## Na2Pd3O4 in Immm
HSE06 results
calculated minimum direct band gap: 2.01 eV

## BaMnSbF in P4/nmm
HSE06 results
calculated minimum direct band gap: 1.54 eV
calculated energy gap including spin-orbit interaction: 1.45 eV

## LiSiON in Pnma
HSE06 results
calculated minimum direct band gap: 6.79 eV

## LuMgF5 in P212121
HSE06 results
calculated minimum direct band gap: 9.17 eV

## NbOBrCl in C2/c
r²SCAN results
calculated minimum direct band gap: 1.14 eV

## Hf2SiO6 in P312
HSE06 results
calculated minimum direct band gap: 5.52 eV

## ZrCl2 in C2/m
HSE06 results
calculated minimum direct band gap: 1.02 eV

## PbHgP2Se6 in P-1
HSE06 results
calculated minimum direct band gap: 2.25 eV

## La4Ti3O12 in R-3
HSE06 results
calculated minimum direct band gap: 4.57 eV
experiment: band gap 3.9 eV (powder, diffuse reflectance)

## RbRhO2 in R-3m
r²SCAN results
calculated minimum direct band gap: 2.08 eV

## InAlI4 in I4_1/a
HSE06 results
calculated minimum direct band gap: 3.33 eV

## Si2ON2 in Cc
HSE06 results
calculated minimum direct band gap: 6.81 eV

## Cs2Cd2W3O12 in R3
r²SCAN results
calculated minimum direct band gap: 3.40 eV

## defect chalcopyrite CdIn2Se4 in I-4
HSE06 results
calculated minimum direct band gap: 1.86 eV
experiment: smallest direct gap 1.49 eV (β, absorption edge)

## In3SBr7 in P3m1
HSE06 results
calculated minimum direct band gap: 3.31 eV

## PbPt(CN)4 in P2/c
HSE06 results
calculated minimum direct band gap: 2.42 eV